Calculated properties

Calculations on K2HgSiTe4 [I-42m] with SevenNet-0 (machine-learned potential) yield an average volume per atom of 35 Å^3/atom.
With PBEsol, we obtain for Cd₅BeS₄Te₂ [P3m1] an average volume per atom of 26 Å^3/atom.
With EAM (force field), we obtain for CuAg₉ [Pmmm] (remark: doubtful: it relaxed to a cell whose proportions differ from the given one's by over 8%) an average volume per atom of 17 Å^3/atom.
Calculations on ZnCd₄S₄Te [Imm2] with PBEsol yield an average volume per atom of 25 Å^3/atom.
Calculations on L10 PtCo [P4/mmm] with SevenNet-0 (machine-learned potential) yield an average volume per atom of 14 Å^3/atom. In the lab, it shows a volume of 13.34 Å³/atom (diffraction).
With PBEsol, we obtain for Al₄In₂YGd [P4/mmm] an average volume per atom of 21 Å^3/atom.
Calculations on hexagonal Sb₂Te with HSE06+D3(BJ) yield an average volume per atom of 30 Å^3/atom.
With PBEsol, we obtain for YBa₅C₆ [C2/m] (under 3 GPa pressure) an average volume per atom of 21 Å^3/atom.
With SevenNet-l3i5 (machine-learned potential), we obtain for BaPbSn2O6 [Amm2] an average volume per atom of 15 Å^3/atom.
Calculations on C₆H₁₈Cl₄P₂Si [P2₁/c] (under 0.5 GPa pressure) with rVV10 yield an average volume per atom of 11 Å^3/atom. In experiments on C6H18Cl4P2Si (P21/c) at ambient pressure, the volume is 11.17 Å³/atom (120 K, diffraction).
Calculations on Ti3GeN2 [P63/mmc] (-1.5% biaxial strain in the (11-20) plane) with r2SCAN yield an average volume per atom of 11 Å^3/atom.
With PBEsol, we obtain for GaZn₂AgS₂Se₂ [Cm] an average volume per atom of 22 Å^3/atom.